compound, space group, system, method, volume [Å³/atom], expt.
HfOs, Pm-3m, -, DFT (PBEsol), 17, volume 16.99 Å³/atom (diffraction)
4H-SiC, -, +3% uniaxial strain parallel to [0001], GFN1-xTB (tight binding), 12, "unstrained SiC (24-layer polytype, R3m): volume 10.37 Å³/atom (diffraction)"
CuTi3, "Pm-3n, #223", -, LAK, 16, CuTi3 (P4/mmm): volume 15.53 Å³/atom (diffraction)
Ca2Sc2O5, Ima2, -, DFT (r2SCAN), 14, -
Ni4MgSrO8, "I-4m2, #119", ferromagnetic, DFT (PBEsol), 12, -
SnCoNb half-Heusler, -, +0.75% (001) biaxial strain, DFT (PBE), 18, unstrained SnCoNb (F-43m): volume 17.57 Å³/atom (diffraction)
TiZnSb2, "R3m, #160", -, PET-OMAD-S (machine-learned potential), 29, -
MnAgK2F6, "Fm-3m, #225", -, DFT (PBEsol), 15, -
SnSi2Ge3, "C2221, #20", -, revPBE, 25, -
Ga2PAs, Pm, -, PET-OMat-S (machine-learned potential), 22, -
Pb3Ge13, "P3m1, #156", 1 GPa, DFT (PBE), 27, -
Nb2TiCN2, "P3m1, #156", -, DFT (PBEsol), 10, -